{"formula": "Nb2Cr3Al", "sg": "R-3m", "case": "neutral Nb vacancy, 24-atom cell, from the pure elements", "xc": "PET-OMat-S (machine-learned potential)", "defect formation energy [eV]": 4.27}
{"formula": "TaNbAsP", "sg": "P1", "case": "Hf substituting for Nb (next to 2 As and 4 P), 1 in 12", "xc": "r2SCAN", "remark": "doubtful: it includes the strain energy of another functional's geometry", "substitution energy E_sub [eV]": -0.42}
{"formula": "monoclinic CdGa5Al5O16", "sg": "Cm", "case": "neutral Ga vacancy (V_{Ga}) (site 1 of 4), 27 atoms per supercell", "xc": "PBEsol+SOC", "total magnetic moment per cell [μ_B]": 2.999, "largest local spin magnetic moment μ_spin [μ_B]": 0.459, "largest magnitude of the atomic orbital moment μL [μ_B]": 0.005}
{"formula": "tetragonal AuAg4", "sg": "I4/mmm", "xc": "HSE06", "computed bandgap [eV]": 0.00}
{"formula": "hexagonal Ni2Mo3O8", "sg": "P63mc", "case": "Bi substituting for Ni (Bi_{Ni}) (6-fold site), on 1 of 4 sublattice sites", "xc": "HISS", "remark": "doubtful: the cells may differ in a second way, such as a distortion that only some of them made, so their differences needn't come from the stated change", "computed maximum bandgap in the neighbourhood of the Fermi energy [eV]": 0.876, "computed highest occupied to lowest unoccupied eigenvalue gap [eV]": 0.520, "largest local spin magnetic moment μ_spin [μ_B]": 1.751, "experimental value": "undoped Ni2Mo3O8 (polar hexagonal A2Mo3O8 (kamiokite type), P63mc): band gap 1.7 eV (single crystal, optical transmittance)"}
{"formula": "cubic UV2", "sg": "Fd-3m", "case": "Lu substituting for U (Lu_{U}), on 1 of 8 sublattice sites", "xc": "r2SCAN+rVV10", "average DOS within approximately ±0.4 eV of the Fermi level [states/eV per atom]": 1.601}
{"formula": "Sr2PtSn6", "sg": "P-3m1", "case": "(10-10) surface, 11.6 Å film", "xc": "PET-OMAD-S (machine-learned potential)", "surface formation energy [J m⁻²]": 0.38}
{"formula": "trigonal TiSn3S6Te2", "sg": "P3m1", "xc": "SOGGA", "average DOS within approximately ±0.4 eV of the Fermi level [states/eV per atom]": 0.294}
{"formula": "Hf4S", "sg": "P2/c", "case": "(001) surface, 11.4 Å film", "xc": "r2SCAN+rVV10", "average DOS within approximately ±0.2 eV of the Fermi level [states/eV per atom]": 0.983}
{"formula": "tetragonal Ta2MoGa", "sg": "P4/mmm", "xc": "LDA (VWN)", "average DOS within approximately ±0.2 eV of the Fermi level [states/eV per atom]": 0.641, "avg. Fermi velocity vF [10⁵ m/s]": 3.734}
{"formula": "monoclinic Ti8AlS9", "sg": "Cc", "case": "intermediate defect pair", "xc": "PBEsol", "remark": "doubtful: the cell, or its vacuum, may be too small for this result", "pair association energy (negative favors association) [eV]": 0.072}
{"formula": "(010) orthorhombic La7Bi3N2 surface", "sg": "Cmmm", "case": "film 12.7 angstroms in thickness", "xc": "r2SCAN", "average nearest-neighbor distance [Å]": 2.729, "film thickness measured between the outermost atomic centers [Å]": 10.16, "closest atom–atom distance [Å]": 2.262}